DFT results

Mo3 Se4 Te4 W1, neutral molybdenum antisite on the selenium site (Mo_Se) (site 3 of 4) in a sheet, supercell size: 72 atoms / HSEsol (remark: doubtful) / conduction band minimum below the vacuum level: 4.33 eV
(110)-oriented tetragonal Sn1 Ta8 surface (#139), 20.8 Å thick layer / HSE12s / DOS near EF (about ±0.2 eV): 0.820 states/eV per atom
orthorhombic Cd2 O1 S1 (#59) / HSE / cell volume per atom: 17.6 Å3/atom
hexagonal C2 Cu1 Sb1 Sc4 (#187), neutral carbon vacancy (V_C), supercell size: 32 atoms / GGA-PBEsol / DOS near EF (about ±0.4 eV): 0.590 states/eV per atom
CaPdAlSi2 (I-4m2) / N12 / cell volume per atom: 16.8 Å3/atom
Mg3 Si2, (100) slab, ca. 8 Å thick, outermost magnesium exchanged for zinc / TM / work function: 3.84 eV
rutile-type iridium dioxide, substitutional cobalt impurity at the iridium site (Co_Ir), 6.25% Co-doped / r²SCAN / DOS near EF (about ±0.4 eV): 0.461 states/eV per atom
(010)-oriented orthorhombic Co2 Ni1 Pd6 surface (#69), 11.1 Å thick layer / HSE (remark: doubtful: the cells may be in different spin or electronic states, so their differences needn't come from the stated change) / maximum atom-resolved spin moment: 2.434 μ_B
CdO (Fm-3m), Bi substituting for Cd, 1 in 16 / r²SCAN / DOS near EF (about ±0.4 eV): 0.048 states/eV per atom
monoclinic Al3 Ca2 Cu7 (#10), substitutional silicon impurity at the aluminum site (Si_Al) (next to 2 Al and 6 Cu), substitution level 1/6 / GGA-PBEsol / DOS near EF (about ±0.4 eV): 0.426 states/eV per atom
CaLa2Bi9 (P4/mmm), neutral H interstitial, 24-atom cell, from the pure elements / PET-MAD-S 1.6 (machine-learned potential) / formation energy E_f: 0.99 eV
(100)-oriented tetragonal Ag3 Ga1 Sr1 surface (#107), 7.0 Å thick layer / r²SCAN / mean nearest-neighbor separation: 2.704 Å / film thickness t from the outermost nuclear positions: 4.945 Å / closest atom–atom distance: 2.521 Å
(110)-oriented orthorhombic Au1 Mg2 Sr1 surface (#63), 8.2 Å thick layer / r²SCAN / mean nearest-neighbor separation: 2.838 Å / film thickness t from the outermost nuclear positions: 6.613 Å / closest atom–atom distance: 2.714 Å
Ga3Al3P4Sb2 (Cm), neutral Sb-on-P antisite (site 3 of 4), 36-atom cell / HSE / calculated largest gap near EF: 1.439 eV / calculated electronic gap between occupied and empty levels: 1.439 eV
tetragonal Co1 Ge4 Ni3 Pd4 (#121) / MS-PBEl (remark: doubtful: it includes the strain energy of another functional's geometry) / ΔH_mix relative to PdNiGe (P4/nmm) and PdCoGe (P4/nmm): -11.51 meV/atom
tetragonal Ag1 In2 Na1 Te4 (#82), substitutional lead impurity at the silver site (Pb_Ag), substitution level 1/4 / PET-OMAD-S (machine-learned potential) / substitutional energy: 0.20 eV
(112̄0)-oriented rhombohedral Hg2 Mg1 Te5 Zn2 surface (#160), 8.9 Å thick layer / GGA-PBEsol / conduction band minimum below the vacuum level: 3.92 eV
monoclinic Co3 Ni8 (#12) / HSE / calculated bandgap energy: 0.00 eV
(100)-oriented tetragonal Ag2 Ba1 Ga1 Ge1 surface (#129), 9.1 Å thick layer / r2SCAN+SOC / DOS near EF (about ±0.2 eV): 0.597 states/eV per atom
(110)-oriented tetragonal Ag1 Pd1 Sr2 surface (#123), 7.9 Å thick layer / GGA-PBEsol / work function: 2.72 eV
(100)-oriented tetragonal La3 N3 Pd2 Si2 surface (#139), 7.7 Å thick layer / HSE (remark: doubtful: it includes the strain energy of another functional's geometry) / surface energy: 1.15 J/m2
(110)-oriented cubic Cr1 Nb3 surface (#225), 4.5 Å thick layer / r2SCAN+SOC / DOS near EF (about ±0.2 eV): 1.481 states/eV per atom
(010)-oriented monoclinic Ag1 Hg2 In1 S4 surface (#8), 6.2 Å thick layer / MS-PBEl / conduction band minimum below the vacuum level: 3.87 eV
monoclinic Cd4 Hg1 Mg1 Te6 (#8) / DD-r2SCANH / calculated largest gap near EF: 1.507 eV / calculated electronic gap between occupied and empty levels: 1.507 eV
tetragonal Al3 As2 P1 (#119), neutral native phosphorus interstitial (Pᵢ), 30-atom simulation cell, with respect to the elemental phases / r²SCAN / formation energy E_f: 3.56 eV
trigonal Bi2 Hf3 P2 Ti1 (#156), substitutional germanium impurity at the bismuth site (Ge_Bi) (next to 6 Hf), substitution level 1/8 / GGA-PBEsol / DOS near EF (about ±0.4 eV): 0.431 states/eV per atom
(101̄0)-oriented trigonal Co1 Pd1 surface (#164), 6.8 Å thick layer / r²SCAN / magnetic moment per atom: 1.15 Bohr magnetons per atom
matlockite-type bismuthyl bromide / DFT-LDA / calculated largest gap near EF: 1.964 eV / calculated electronic gap between occupied and empty levels: 1.964 eV [observed: band gap = 2.83 eV (powder, diffuse reflectance)]
orthorhombic Ge2 Pd1 Pt3 (#26) / r2SCAN+SOC (remark: doubtful: it includes the strain energy of another functional's geometry) / formation energy from the elements: -0.39 eV per atom
monoclinic Lu1 O6 Pb2 Sb1 (#12), neutral lutetium antisite on the lead site (Lu_Pb), 30-atom simulation cell, with respect to the elemental phases / r²SCAN / formation energy E_f: -3.37 eV
rhombohedral Br6 Mn1 Sn1 Tl2 (#148) / r²SCAN / magnetic moment per atom: 0.50 Bohr magnetons per atom
Rb2CrH5 (P4/mmm), Ni substituting for Cr, 1 in 4 / vdW-DF2 (remark: not the ground state) / substitutional energy: 0.10 eV